Computed values

Calculations on MnP-type palladium monogermanide [Pnma] with DFT-PBEsol (remark: doubtful: it includes the strain energy of another functional's geometry) yield an E_f of -0.50 eV per atom. Calculations on yttrium oxychloride [P4/nmm] with DFT (LDA) yield an E_f of -3.48 eV per atom. In the lab, it shows a formation enthalpy of -1020 kJ/mol, or -3.53 eV/atom (powder, 298 K, oxide melt drop solution calorimetry). With PET-OMat-S (machine-learned potential), we obtain for Ge2 Sc2 Se1 Te4 [Cm] an E_f of -0.74 eV per atom. With DFT-r2SCAN, we obtain for Mo1 N2 Ta1 [P-3m1] (remark: doubtful: it includes the strain energy of another functional's geometry) an E_f of -0.79 eV per atom. Calculations on O4 Si1 Sn1 [P-42₁m] with PBE+D3(BJ) (remark: doubtful: it includes the strain energy of another functional's geometry) yield an E_f of -2.14 eV per atom. Calculations on H3 Li2 Na1 [P-3m1] with DFT (LDA) (remark: doubtful: it includes the strain energy of another functional's geometry) yield an E_f of -0.48 eV per atom. Calculations on Au1 Bi1 O3 [Ama2] with DFT (LDA) (remark: doubtful: it includes the strain energy of another functional's geometry) yield an E_f of -0.92 eV per atom. Calculations on Bi1 K2 Rb1 [Fm-3m] with r²SCAN+D3(BJ) (remark: doubtful: it includes the strain energy of another functional's geometry) yield an E_f of -0.54 eV per atom. With DFT-PBEsol, we obtain for natrotantite (Na₂Ta₄O₁₁) an E_f of -2.82 eV per atom. Calculations on Nb1 S4 Sn1 [C2/m] with optB88-vdW (remark: doubtful: it includes the strain energy of another functional's geometry) yield an E_f of -0.79 eV per atom. Calculations on O5 Si1 Zn3 [P4/nmm] with DFT-PBEsol (remark: doubtful: it includes the strain energy of another functional's geometry) yield an E_f of -1.82 eV per atom. Calculations on Ge1 Sc2 Se2 Te2 [Imm2] with DFT-PBE (remark: doubtful: it includes the strain energy of another functional's geometry) yield an E_f of -0.94 eV per atom.